Simulation summary

scheelite-type BaWO$_4$ [I4$_1$/a, #88] was studied in r²SCAN+D3, where its formation energy from the elements equals -2.89 eV/atom. As measured, it has a formation enthalpy of -402 kcal/mol (298 K).
Within optB88-vdW, fct FePt is found to have a longitudinal sound speed of 4.68 km/s, a transverse acoustic velocity of 2.47 km/s and a Debye characteristic temperature of 338 K. In the lab, FePt (L1_0, P4/mmm) shows a Debye temperature of 340 K (correlated Debye model).
Li3NiCoMnO6 [C2] was studied in DFT (LDA) (remark: the highest polar mode's), where its zone-center transverse-optic mode frequency ω$_{TO}$ equals 594 1/cm.
Within DFT (LDA), K$_2$WO$_4$ (potassium tungsten oxide) [C2/m, #12] is found to have a volume per atom of 16.8 Å3/atom. As measured, K2WO4 (C2/m) has a volume of 18.36 Å³/atom (diffraction).
Cs2AgInCl6 double perovskite [Fm-3m] was studied in DFT-r2SCAN, where its volume per atom equals 29.1 Å3/atom. Experimentally, it has a volume of 28.68 Å³/atom (213 K, diffraction).
Lu$_5$Si$_3$ (lutetium silicide) [P6$_3$/mcm, #193] was studied in AM05, where its formation energy from the elements equals -0.74 eV/atom.
Na3Si17 [Fd-3m] was studied in r²SCAN+D3, where its formation energy from the elements equals -0.01 eV/atom.
Within PBEsol, at 300 K with vibrations, on the crystal relaxed again in that, thorianite (ThO$_2$) is found to have a volume per atom of 14.4 Å3/atom. Experiment gives it a volume of 14.57 Å³/atom (diffraction).